compound & symmetry & case & method & calculated bandgap energy [eV] & lab value \\
\hline
ZrTiCN & P4mm, No. 99 & - & OFR2 & 0.00 & - \\
In$_{2}$Ti$_{6}$O & P$\bar{3}$m1, No. 164 & relaxed from C2/m & optB88-vdW & 0.00 & - \\
nitrogen (N) & R$\bar{3}$c, No. 167 & - & rev-vdW-DF2 & 7.14 & N2 (Pa-3): optical gap 8.5 eV (film, 6 K, VUV absorption) \\
Zn6Hg2S6TeSe & Imm2 & - & DFT (PBEsol) & 0.60 & - \\
Ga$_{3}$Ag$_{4}$MgSr$_{2}$ & P$\bar{4}$m2, No. 115 & - & MS0 & 0.00 & - \\
lithium cyanamide (Li$_{2}$CN$_{2}$) & I4/mmm, No. 139 & - & DFT-LDA & 3.43 & - \\
Cu$_{8}$Ca$_{4}$SiGeAs$_{6}$ & I$\bar{4}$2m, No. 121 & - & HSE03 & 0.00 & - \\
Sn$_{5}$Si$_{3}$ & P$\bar{4}$m2, No. 115 & +2.25% [110]/[001] shear strain & DFT (PBEsol) & 0.00 & - \\